{"compound": "Ba2Os3O8", "space_group": "C2/m", "method": "PET-OMat-S (machine-learned potential)", "remark": "without LO-TO splitting", "highest-frequency Γ mode without LO–TO splitting [cm-1]": 600}
{"compound": "Li6LaSc", "space_group": "P4/mmm", "method": "PBEsol", "formation energy per atom [eV/atom]": 0.2}
{"compound": "MgVO3", "space_group": "Cmcm", "system": "+2.4% biaxial strain parallel to (100), zero out-of-plane strain", "method": "PBEsol", "net spin moment [μB per atom]": 0.2}
{"compound": "TiW2Al5", "space_group": "P4/mmm", "system": "[110] axis strained uniaxially by +0.5%", "method": "BEEF-vdW", "density of states within about 0.2 eV of the Fermi energy [states/eV per atom]": 0.636, "energy relative to the unstrained structure [meV/atom]": 0.292, "uniaxial stress σ (positive in tension) [GPa]": 1.200}
{"compound": "CdBeZn2S4", "space_group": "I-42m", "method": "r2SCAN", "formation energy per atom [eV/atom]": -1.0}
{"compound": "GaAlNSb", "space_group": "P3m1", "method": "PET-MAD-S 1.6 (machine-learned potential)", "formation energy per atom [eV/atom]": 0.0}
{"compound": "Ta2Mn2Cr3Ru", "space_group": "Pmmm", "method": "LDA", "remark": "doubtful", "density of states within about 0.2 eV of the Fermi energy [states/eV per atom]": 0.875, "spin polarisation near the Fermi level [%]": 33.02, "maximum local spin moment [μB]": 2.553}
{"compound": "CsRb2Ag3As2", "space_group": "R-3m", "system": "under biaxial strain of -4.5% in the (0001) plane", "method": "HSE06", "perpendicular strain ε⊥ along the (0001) normal [%]": 3.902}
{"compound": "NbN", "space_group": "Fm-3m", "system": "in the unit cell of HfN", "method": "PBEsol", "mean Fermi velocity ⟨vF⟩ [10⁵ m/s]": 8.214, "Voigt–Reuss–Hill shear modulus [GPa]": 107.2, "modulus of elasticity (Hill average) [GPa]": 279.4, "elastic stiffness coefficient c11 [GPa]": 486.3, "elastic stiffness coefficient c12 [GPa]": 111.8, "elastic stiffness coefficient c44 [GPa]": 72.49, "observed": "unstrained NbN (Fm-3m): shear modulus 165 GPa (Voigt average of elastic constants measured by neutron scattering), Young's modulus 400 GPa (sound velocity), C11 608 GPa (295 K, neutron scattering), C12 134 GPa (295 K, neutron scattering), C44 117 GPa (295 K, neutron scattering)"}
{"compound": "MoRhNiAg", "space_group": "P4mm", "method": "PET-OMat-S (machine-learned potential)", "bulk modulus K [GPa]": 182}
{"compound": "Ti2MoRh", "space_group": "Fm-3m", "system": "in the unit cell of Ti2MoCo", "method": "WC", "density of states within about 0.2 eV of the Fermi energy [states/eV per atom]": 0.870, "mean Fermi velocity ⟨vF⟩ [10⁵ m/s]": 3.592}
{"compound": "Ti2CoPd", "space_group": "P4/mmm", "method": "r²SCAN+rVV10", "V/N [Å^3/atom]": 14}
{"compound": "C4H8N2O4", "space_group": "C2/m", "system": "at 6 GPa", "method": "PBEsol+D3(BJ)", "calculated minimum direct band gap [eV]": 2.983}
{"compound": "Sr2NiO2Br2", "space_group": "I4/mmm", "system": "spins alternating (001) planes", "method": "rev-vdW-DF2", "density of states within about 0.4 eV of the Fermi energy [states/eV per atom]": 0.460, "maximum local spin moment [μB]": 0.354, "E − E(FM start) [meV per Ni atom]": 5.75}
{"compound": "Sr3Mg2Ag2Sb4", "space_group": "P-3m1", "method": "r2SCAN", "V/N [Å^3/atom]": 30}
{"compound": "NbAl8", "space_group": "I4/mmm", "method": "PET-OMat-S (machine-learned potential)", "V/N [Å^3/atom]": 17}
{"compound": "BiGaSeO6", "space_group": "P312", "system": "in the unit cell of BiGaTeO6", "method": "HSE06", "remark": "doubtful: two programs disagree under PBEsol", "calculated energy gap [eV]": 3.0}
{"compound": "FeAu3Cu", "space_group": "C2/c", "method": "HSE06", "remark": "doubtful: it includes the strain energy of another functional's geometry", "formation energy per atom [eV/atom]": 0.0}
{"compound": "Cu2GaAlO2Se2", "space_group": "C2", "method": "PBEsol", "V/N [Å^3/atom]": 16}
{"compound": "TlInF6", "space_group": "R-3", "method": "LDA", "V/N [Å^3/atom]": 13}
{"compound": "ScPd2Ga", "space_group": "Cmcm", "method": "HSE06", "remark": "doubtful: it includes the strain energy of another functional's geometry", "formation energy per atom [eV/atom]": -1.0}
{"compound": "CuZrP2", "space_group": "P4/nmm", "system": "at 3 GPa", "method": "PBEsol", "density of states within about 0.2 eV of the Fermi energy [states/eV per atom]": 0.327}
{"compound": "In3Ga4P6As", "space_group": "Cm", "method": "vdW-DF3-opt2", "remark": "doubtful: it includes the strain energy of another functional's geometry", "formation energy per atom [eV/atom]": -0.3}
{"compound": "Hf2Sn3S6Se4", "space_group": "P3m1", "method": "LDA", "electron effective mass m* [m₀]": 0.50}